Calculated properties

ordered In0.75Ga0.25Se0.5S0.5 (P3m1), substitutional cadmium impurity at the indium site (site 1 of 3), -3% (0001) epitaxial strain, dopant fraction 1/12 by PBE+D3(BJ) => lattice parameter a 3.768 Å, unit-cell parameter c 16.33 Å, average distance from the impurity site to the 4 nearest atoms 2.578 Å, relative change in volume per atom -2.004 %
Hf3ZrC4 (Cmmm) by GGA-PBEsol => lattice parameter a 6.547 Å, b lattice parameter 9.258 Å, unit-cell parameter c 3.274 Å
WMoTe4 (P21/m), Ta substituting for W, 1 in 4 by rVV10 => lattice parameter a 6.447 Å, b lattice parameter 3.572 Å, unit-cell parameter c 14.00 Å, average distance from the impurity site to the 8 nearest atoms 2.865 Å, relative change in volume per atom -0.537 %
SiO2 (C2) by GGA-PBE => lattice parameter a 7.659 Å, b lattice parameter 12.05 Å, unit-cell parameter c 4.957 Å
MnTe (Cmcm), substitutional sulfur impurity at the tellurium site, 1 in every 16 substituted by GGA-PBEsol => lattice parameter a 3.909 Å, b lattice parameter 7.178 Å, unit-cell parameter c 5.972 Å, average distance from the impurity site to the 6 nearest atoms 2.424 Å, relative change in volume per atom -1.236 %
ordered W0.5Mo0.5S0.5Se1.5 (P3m1) by r2SCAN+D3(BJ) => lattice parameter a 3.267 Å, unit-cell parameter c 12.86 Å
ScGaO3 (R3c), Hg substituting for Ga, 1 in 8 by GGA-PBE => lattice parameter a 5.279 Å, unit-cell parameter c 14.23 Å, average distance from the impurity site to the 6 nearest atoms 2.339 Å, relative change in volume per atom 3.839 %
AlTlS2 (P63/mmc) by r²SCAN => lattice parameter a 3.576 Å, unit-cell parameter c 14.96 Å
ordered MoS0.5Te1.5 (P3m1), substitutional iron impurity at the molybdenum site (next to 3 S and 3 Te), x_Fe = 12.5% by rev-vdW-DF2 => lattice parameter a 3.449 Å, unit-cell parameter c 13.50 Å, average distance from the impurity site to the 6 nearest atoms 2.528 Å, relative change in volume per atom -0.230 %
rutile-type ZnF2 by r²SCAN => lattice parameter a 4.708 Å, unit-cell parameter c 3.138 Å, density 4.937 g/cm3, average nearest-neighbor distance ⟨dNN⟩ 2.018 Å, smallest interatomic separation 2.018 Å [observed: a = 4.715, c = 3.131 Å, density = 4.84 g/cm³ (tetragonal)]
ordered RuGe0.5Si0.5 (P4/mmm), substitutional copper impurity at the germanium site, 1 in every 8 substituted by GGA-PBEsol => lattice parameter a 2.941 Å, unit-cell parameter c 5.936 Å, average distance from the impurity site to the 8 nearest atoms 2.614 Å, relative change in volume per atom -0.616 %
zinc blende Si0.5Ge0.5 by LDA => lattice parameter a 5.513 Å, density 3.993 g/cm3, average nearest-neighbor distance ⟨dNN⟩ 2.387 Å, Si–neighbour distance averaged over the 4 closest atoms 2.387 Å
Cd2TiSnO6 (R3), substitutional gallium impurity at the tin site, 1 in every 4 substituted by GGA-PBEsol => lattice parameter a 5.352 Å, unit-cell parameter c 14.84 Å, average distance from the impurity site to the 6 nearest atoms 2.020 Å, relative change in volume per atom -1.319 %
Fe2AlB2 (Cmmm), substitutional carbon impurity at the boron site, x_C = 10% by GGA-PBE => lattice parameter a 2.892 Å, b lattice parameter 11.02 Å, unit-cell parameter c 2.864 Å, average distance from the impurity site to the 2 nearest atoms 1.651 Å, relative change in volume per atom -0.361 %
Al2Se3 (Cc), substitutional iodine impurity at the selenium site (site 1 of 3), 1 in every 18 substituted by GGA-PBEsol => lattice parameter a 11.73 Å, b lattice parameter 6.719 Å, unit-cell parameter c 7.403 Å, average distance from the impurity site to the 2 nearest atoms 2.652 Å, relative change in volume per atom 1.988 %
In3P2As (Cm), Ru substituting for In (site 4 of 6), 8.33% Ru by r²SCAN => lattice parameter a 15.50 Å, b lattice parameter 4.211 Å, unit-cell parameter c 9.928 Å, average distance from the impurity site to the 4 nearest atoms 2.311 Å, relative change in volume per atom -2.497 %
B1 TaC, substitutional boron impurity at the carbon site, 1 in every 16 substituted by GGA-PBE => lattice parameter a 4.482 Å, average distance from the impurity site to the 6 nearest atoms 2.247 Å, relative change in volume per atom 0.524 %
GaAl5N6 (Cm), substitutional oxygen impurity at the nitrogen site (site 2 of 6), 1 in every 18 substituted by GGA-PBE => lattice parameter a 11.59 Å, b lattice parameter 3.144 Å, unit-cell parameter c 7.438 Å, average distance from the impurity site to the 4 nearest atoms 1.999 Å, relative change in volume per atom 1.029 %
CoAg (P-6m2) by GGA-PBE => lattice parameter a 2.714 Å, unit-cell parameter c 4.583 Å, density 9.475 g/cm3, average nearest-neighbor distance ⟨dNN⟩ 2.714 Å, smallest interatomic separation 2.714 Å
InAlAs2 (Ima2) by GGA-PBE => lattice parameter a 8.415 Å, b lattice parameter 8.420 Å, unit-cell parameter c 11.90 Å
ThAu2 (P6/mmm) by r²SCAN => lattice parameter a 4.764 Å, unit-cell parameter c 3.481 Å [observed: a = 4.74, c = 3.402 Å (diffraction)]
chalcopyrite CuGaSe2 (I-42d) by GGA-PBEsol => lattice parameter a 5.575 Å, unit-cell parameter c 11.08 Å, density 5.617 g/cm3, average nearest-neighbor distance ⟨dNN⟩ 2.397 Å, smallest interatomic separation 2.385 Å [observed: a = 5.618, c = 11.01 Å (chalcopyrite, 298 K), density = 5.56 g/cm³ (chalcopyrite)]
TaWCN (Pmm2) by GGA-PBEsol => lattice parameter a 2.847 Å, b lattice parameter 2.921 Å, unit-cell parameter c 5.052 Å
LiYGa4 (P-6m2), Hf substituting for Y, 16.7% Hf by r²SCAN => lattice parameter a 4.291 Å, unit-cell parameter c 6.829 Å, average distance from the impurity site to the 14 nearest atoms 3.085 Å, relative change in volume per atom -1.206 %